Simulation summary

Crystal, Space group, System, Functional, Result, measured
InGa5P5As, #156, "+2% strain along [0001], no Poisson relaxation", DFT (PBE), mean nearest-neighbour distance 2.429 angstrom; shortest Ga nearest-neighbour distance 2.400 angstrom; longest center-to-vertex distance in the Ga coordination polyhedron 2.516 angstrom, -
H2NiO2, P-3m1, -, HSE06 hybrid DFT, highest spin moment of any atom 1.732 Bohr magnetons, "ordered moment 2 μB (beta, brucite type, powder, for Ni, neutron diffraction)"
LuAl3O6, #146, -, r2SCAN meta-GGA, directionally averaged hole effective mass (harmonic mean) 2.471 m_0, -
WMoTe4, #187, "-2.25% (0001) biaxial strain, out-of-plane dimension fixed", optB88-vdW, electron effective mass m* 0.42 m_0, -